Sn2SiGeO8 in Immm (+3% biaxial strain in the (001) plane) was studied in DFT (r2SCAN), where its me* equals 0.19 m_e.
MgSnS3 in R3m was studied in vdW-DF-C09, where its atomic volume equals 20.8 A^3/atom.
Within HSE06@PBE, ordered MoSe0.5Te1.5 in P3m1, trigonal (+1.5% isotropic strain within the (0001) plane) is found to have a theoretical energy band gap of 0.81 eV.
LiIO3 in P63 was studied in DFT-LDA, where its theoretical lowest direct bandgap equals 2.928 eV.
Within DFT (PBEsol), K3As5O9 in P31m, trigonal is found to have a lowest optical phonon frequency at Γ (imaginary shown as negative) of 34.03 cm⁻¹, a relative permittivity εr (electronic contribution, averaged over directions) of 3.064, a long-wavelength index of refraction (isotropic average) of 1.750 and a Δn (ne − no) of -0.223.
HfZr2TiO8 in C222, orthorhombic (-1% isotropic strain within the (001) plane) was studied in mBJ, where its theoretical energy band gap equals 3.99 eV.
LiIn in Pm-3m was studied in DFT (PBEsol), where its bulk modulus equals 38 GPa. Experimentally, it has a bulk modulus of 46 GPa (β-brass type, high-pressure phase, zero-pressure value from fit).
MgCd2ZnO4 in Pm, monoclinic was studied in DFT (PBE) (remark: doubtful: it includes the strain energy of another functional's geometry), where its ΔEf equals -1.46 eV per atom.
ZnSc2Se4 in I-42m, tetragonal (using the ZnIn2Se4 cell parameters) was studied in DFT-LDA, where its reciprocal of the direction-averaged inverse hole effective mass equals 1.592 m_e.
Within DFT (PBE), TaSiC2 in P3m1, trigonal (-1.2% uniaxial deformation along [0001]) is found to have a DOS near EF (about ±0.2 eV) of 0.254 states/eV per atom.
Within DFT (PBEsol), 2H-barium manganite in P63/mmc, hexagonal (remark: not the ground state) is found to have a max. atomic spin moment ms of 2.685 Bohr magnetons and a relative energy E_rel (reference: P63cm structure) of 2.380 meV/atom. Experimentally, it has an ordered moment of 1.31 μB (for Mn, 1.7 K, neutron powder diffraction).
PTO in P4mm, tetragonal (+3.6% isotropic strain within the (100) plane) was studied in GW (G0W0@PBE), where its theoretical energy band gap equals 3.16 eV.